Simulation summary

1. Ba$_{3}$HfO$_{9}$Sb$_{2}$ (space group P3m1): DFT-r2SCAN V/N 15 Å³ per atom
2. Sb2TeI (space group R-3m): r2SCAN+rVV10 ΔH$_{f}$ -0.2 eV per atom
3. Cu$_{3}$KS$_{2}$ (space group C2/m): DD-r2SCANH with spin-orbit coupling excess of the smallest direct bandgap over the fundamental bandgap at the DD-r2SCANH level 0.08 eV
4. AsTeI (space group P21/m): r2SCAN+D4 ρ 5.46 g/cm3, E$_{compound}$ − E$_{competing}$ phases -30 meV/atom
5. RuZn$_{3}$ (space group P6$_{3}$/mmc): PBEsol with the coupling to phonons linear specific heat coefficient 5.37 mJ/(mol K²)
6. Ge$_{2}$InY$_{5}$ (space group Cmcm): r2SCAN, from the Fermi surface average Drude plasma frequency 0.96 eV
7. Cl$_{5}$CuLi$_{4}$ (space group R3m): r2SCAN+rVV10 electron DOS mass 0.67 m₀, electron effective mass in the lightest direction 0.39 m₀, largest principal value of the conduction-band effective mass tensor 4.03 m₀, vertical energy gap from the conduction band edge to the next band up 1.54 eV, DOS effective mass m$_{d}$* for holes 4.20 m₀, minimum eigenvalue of the hole effective-mass tensor 1.63 m₀
8. Ba2MgMoO6 (space group Fm-3m): r2SCAN+U ΔH$_{f}$ -2.9 eV per atom
9. alpha-bismuth(I) iodide: r2SCAN+D4 electron band mass 0.24 m₀
10. As$_{2}$LaNiRh (space group P4/nmm): DFT-r2SCAN V/N 18 Å³ per atom
11. Cs3Na2SnAs3 (space group P-62m): DFT-HSE06 calculated VBM–CBM gap 1.3 eV
12. Al$_{2}$KNaSe$_{4}$ (space group P4/mcc): r2SCAN+rVV10 (remark: without LO-TO splitting) top zone-centre optical mode 436 1/cm
13. Lu$_{4}$Pt$_{3}$Si (space group Pmn2$_{1}$): DFT-r2SCAN calculated VBM–CBM gap 0.0 eV
14. Hf$_{2}$LiN$_{4}$Ti (space group I$\bar{4}$m2): DFT-r2SCAN ρ 9.22 g/cm3, atomisation energy per atom 6.52 eV per atom, electronic density of states at the Fermi level N(E$_{F}$) 0.16 per eV per atom
15. BiI$_{4}$NaO$_{12}$ (space group P2$_{1}$2$_{1}$2): r2SCAN+rVV10 V/N 15 Å³ per atom [observed: BiI4NaO12 (Cc): volume = 15.65 Å³/atom (273 K, diffraction)]
16. ClIZr (space group P$\bar{3}$m1), temperature: 300: Boltzmann equation in PET-MAD, on a structure that the potential relaxed and DFT didn't wave-like tunneling fraction of κ$_{L}$ at 300 K from the Boltzmann transport equation with a machine learning potential 0.0 %, 4ph share of the total scattering rate of heat-carrying phonons at 300 K (phonon BTE with an ML potential) 4 %, mean free path above which phonons carry half of the heat at 300 K (Boltzmann transport, machine-learned potential) 58.3 nm
17. B$_{2}$Ba$_{3}$Hf$_{3}$O$_{12}$ (space group P$\bar{6}$2m): DFT-r2SCAN optical permittivity ε$_{opt}$ 3.65, lowest optical phonon frequency ω$_{opt}$(Γ) 60 1/cm, maximum zone-center phonon frequency with LO-TO splitting 1374 1/cm, mean polar phonon frequency 136 1/cm
18. AcAgBaO$_{3}$ (space group Imm2): DFT-r2SCAN magnetization M 0.0 μB per atom
19. Ta2W (space group I4/mmm): DFT-r2SCAN ΔH$_{f}$ -0.1 eV per atom
20. BaSeTl$_{2}$ (space group P4/mmm): r2SCAN+rVV10 ΔH$_{f}$ -1.1 eV per atom
21. Co$_{2}$NiO$_{6}$Sr (space group C2/m), temperature: 300: Boltzmann equation in r2SCAN+U lattice thermal conductivity (κ$_{xx}$ + κ$_{yy}$ + κ$_{zz}$)/3 at 300 K (r2SCAN, BTE) 32.65 W/m-K
22. BiCl$_{2}$CuSe (space group Cmcm): r2SCAN+D4 ΔH$_{f}$ -0.7 eV per atom
23. NF$_{3}$ (nitrogen(III) fluoride) (space group P6$_{3}$mc): rev-vdW-DF2 ρ 1.90 g/cm3, E$_{compound}$ − E$_{competing}$ phases -474 meV/atom
24. Ba$_{2}$Bi (space group I4/mmm): r2SCAN+rVV10 V/N 50 Å³ per atom
25. AcCl$_{6}$PbTl (space group Imm2): r2SCAN+rVV10 lowest optical phonon frequency ω$_{opt}$(Γ) 31 1/cm, maximum zone-center phonon frequency with LO-TO splitting 223 1/cm, mean polar phonon frequency 55 1/cm
26. KMoO$_{6}$V (space group Cm): r2SCAN+rVV10 frequency of the lowest-lying optical mode 89 1/cm, maximum zone-center phonon frequency with LO-TO splitting 1021 1/cm, combined spectral width of the hyperbolic regions 626 1/cm
27. InRhTh (space group P$\bar{6}$2m): DFT-PBEsol ΔH$_{f}$ -0.8 eV per atom
28. CaAl2Te4 (space group I-4): r2SCAN+rVV10 static dielectric constant ε$_{0}$ 11
29. beta-hafnium nitride bromide (space group R$\bar{3}$m): rev-vdW-DF2 magnetization M 0.0 μB per atom
30. ordered TlI$_{1.5}$Br$_{0.5}$ (space group P4/mmm): DFT-r2SCAN optical permittivity ε$_{opt}$ 6.25
31. BaPbSe2 (space group R-3m): r2SCAN+rVV10 V/N 32 Å³ per atom
32. CaYAgS3 (space group R3m): DFT-r2SCAN calculated smallest valence-to-conduction band separation at the same k-point 1.55 eV